First-principles data

Calculations on monoclinic Y2Sc2Se3S in Pm, no. 6 (-3% biaxial strain in (001), no Poisson relaxation) with PET-OMat-S (machine-learned potential) yield a minimum optical phonon frequency ω_min at the Γ point (imaginary modes negative) of 98.14 1/cm.
With PET-OMat-S (machine-learned potential), we obtain for Rb2NiO2 in I4/mmm a volume per atom of 24 A^3/atom. In the lab, it shows a volume of 22.82 Å³/atom (diffraction).